Within r²SCAN+rVV10, TlGdS2 [R-3m] is found to have a spacing between the uppermost valence band and the next one of like spin of 1.00 eV.
Nb6VRh [Pm-3] was studied in r2SCAN, where its ωp equals 3.94 eV, its vF,rms equals 3.15 ×10⁵ m/s, its product of electrical resistivity ρ and carrier mean free path λ equals 10.8 ×10⁻¹⁶ Ω m² and its spin polarisation of the current equals 16 %.
La2Ni9In [Cmmm] was studied in r2SCAN, where its La 5d PDOS per atom integrated over occupied states equals 2.5, its mean energy of the filled lanthanum 5d states measured from the Fermi level equals -2.79 eV, its La 4f PDOS per atom integrated over occupied states equals 0.2, its mean energy of the filled lanthanum 4f states measured from the Fermi level equals -1.78 eV, its Ni 3d PDOS per atom integrated over occupied states equals 8.8 and its mean energy of the filled nickel 3d states measured from the Fermi level equals -1.77 eV.
Within r²SCAN+rVV10, Cs2ReI6 [Fm-3m] is found to have a formation energy of -0.90 eV atom⁻¹.
Zr2TiPdN [P4/mmm] was studied in r2SCAN, where its Js equals 0.12 T and its spin polarization of the density of states at the Fermi level equals -6 %.
Within r²SCAN+U+rVV10, LiMnBr4 [P2/m] is found to have a resistivity–mean free path product along the worst axis of 250 ×10⁻¹⁶ Ω m² and a spin polarisation of the current of 100 %.
Within r2SCAN, Cu2PdGe [I-4m2] is found to have a formation energy of -0.13 eV atom⁻¹.
AgTeS2O8 [C2/m] was studied in r²SCAN+rVV10, where its spacing between the uppermost valence band and the next one of like spin equals 0.01 eV.
Within r2SCAN, GdB6 [Pm-3m] is found to have a DOS at the Fermi level of 0.15 per eV per atom.
La6Au2Zn [Immm] was studied in r2SCAN, where its average La Bader charge equals 0.83 e, its average Au Bader charge equals -1.70 e and its average Zn Bader charge equals -1.57 e.
BaPd2S3 [P41212] was studied in r2SCAN, where its cell volume per atom equals 23.9 Å³/atom.
Within r2SCAN, Mg3Ni2In4 [C2/m] (remark: metallic, and in good metals electrons carry most of the heat) is found to have a B/G ratio of 2.61, a speed of sound (longitudinal) of 3.65 km s⁻¹, a sound velocity vT (shear mode) of 1.84 km s⁻¹, an average sound velocity of 2.06 km s⁻¹, a θ_Debye of 226 K and a κ_min of 0.55 W m⁻¹ K⁻¹.
TiRhIrGa [I-4m2] was studied in r2SCAN, where its elastic stiffness constant C11 equals 343 GPa, its elastic stiffness constant C12 equals 182 GPa, its elastic stiffness constant C13 equals 180 GPa, its elastic stiffness constant C33 equals 345 GPa, its elastic stiffness constant C44 equals 115 GPa and its elastic stiffness constant C66 equals 164 GPa.
When KOs2O6 (Fd-3m) is measured, the band gap is 0 eV (a metal, no gap). Within r2SCAN, KOs2O6 [P-1] is found to have a calculated bandgap energy of 0.00 eV.
ZrRh2Zn [P4/mmm] was studied in r2SCAN, where its average Zr Bader charge equals 1.67 e, its average Rh Bader charge equals -0.99 e and its average Zn Bader charge equals 0.31 e.
Within r2SCAN, TiAgB [P-3m1] is found to have a wavelength of the dip in reflectivity of 460 nm and a R_min at the reflectivity dip of 36 %.
Within r²SCAN+U shifted to the HSE06 gap, MnHf4(PO4)6 [R-3] is found to have a n⊥c (λ = 589 nm) of 1.67 and a n (E ∥ c, λ = 589 nm) of 1.68.
Within r²SCAN+rVV10, SrInAlTe4 [P4/nbm] is found to have an In 5s PDOS per atom integrated over occupied states of 1.1, an In 5s-band center vs. VBM (occupied states) of -5.52 eV, an In 5p PDOS per atom integrated over occupied states of 1.7, an Al 3p PDOS per atom integrated over occupied states of 1.9, a Te 5s PDOS per atom integrated over occupied states of 1.7 and a Te 5s-band center vs. VBM (occupied states) of -10.36 eV.
Within r2SCAN, Ca2Ni2Ge3 [Cmcm] is found to have an unscreened Drude plasma frequency ħω_p of 2.78 eV, an unscreened plasma energy (minimum over polarisation directions) of 2.15 eV, a position of the lowest plasmon resonance of 15.22 eV, a solar absorptance of an opaque sample of 51 %, a visible light transmission (VLT) through a 10 nm film of 35 % and a width of the energy range where the principal components of Re ε differ in sign of 0.00 eV.
Within r2SCAN, Li3Cm(BO3)2 [P21/c] is found to have an O 2p PDOS per atom integrated over occupied states of 5.0 and an O 2p-band center vs. VBM (occupied states) of -3.17 eV.
KVOF3 [C2/m] was studied in r²SCAN+U, where its average K Bader charge equals 0.91 e, its average V Bader charge equals 2.23 e, its average O Bader charge equals -0.87 e and its average F Bader charge equals -0.76 e.
Zr3NiAl3Si2 [P-62m] was studied in r2SCAN, where its average Zr Bader charge equals 1.37 e, its average Ni Bader charge equals -3.02 e, its average Al Bader charge equals 1.25 e and its average Si Bader charge equals -2.42 e.
Within r2SCAN, Pd2Cu2Au5 [P-1] is found to have a mean Bader atomic volume of palladium of 15.3 Å^3, a mean Bader atomic volume of copper of 11.7 Å^3 and a mean Bader atomic volume of gold of 17.5 Å^3.
Within r2SCAN, Pt2AgAu [R-3m] is found to have a mean Bader atomic volume of platinum of 17.0 Å^3, a mean Bader atomic volume of silver of 14.7 Å^3 and a mean Bader atomic volume of gold of 16.1 Å^3.
Ca2La3Rh2 [C2/m] was studied in r2SCAN, where its rigidity modulus equals 16.2 GPa, its tensile modulus equals 41.7 GPa, its lateral contraction ratio ν equals 0.29, its ρ_calc equals 5.47 g/cm^3, its bulk modulus −V(∂P/∂V) equals 31.3 GPa and its universal elastic anisotropy index equals 0.39.
LaMn4Sn6 [I-42m] was studied in r2SCAN, where its magnetic moment equals 0.00 μ_B/atom.
SrHg3 [P63/mmc] was studied in r2SCAN, where its Hg 5d PDOS per atom integrated over occupied states equals 10 and its mean energy of the filled mercury 5d states measured from the Fermi level equals -7.60 eV.
Y2HfAg [P4/mmm] was studied in r2SCAN, where its Vzz(Ag) equals -3.95 ×10²¹ V/m² and its (Vxx − Vyy)/Vzz at the Ag site equals 0.00.
Sc2RuZn3 [R-3m] was studied in r2SCAN, where its unscreened Drude plasma frequency ħω_p equals 4.58 eV, its unscreened plasma energy (minimum over polarisation directions) equals 3.92 eV, its position of the lowest plasmon resonance equals 14.48 eV, its solar absorptance of an opaque sample equals 40 %, its visible light transmission (VLT) through a 10 nm film equals 21 % and its width of the energy range where the principal components of Re ε differ in sign equals 0.00 eV.
NaEu2Se3 [Immm] was studied in r²SCAN+rVV10, where its absorptive part of the interband relative permittivity at 0.5 eV equals 3.4, its absorptive part of the interband relative permittivity at 0.75 eV equals 1.1, its absorptive part of the interband relative permittivity at 1 eV equals 0.22, its absorptive part of the interband relative permittivity at 1.25 eV equals 0.21, its absorptive part of the interband relative permittivity at 1.5 eV equals 1.8 and its absorptive part of the interband relative permittivity at 2 eV equals 1.7.
Ti4P3 [I-43d] was studied in r2SCAN, where its wavelength of the dip in reflectivity equals 480 nm and its R_min at the reflectivity dip equals 40 %.
TlHBr [Immm] was studied in r²SCAN+rVV10, where its conduction-band effective mass equals 0.49 mₑ.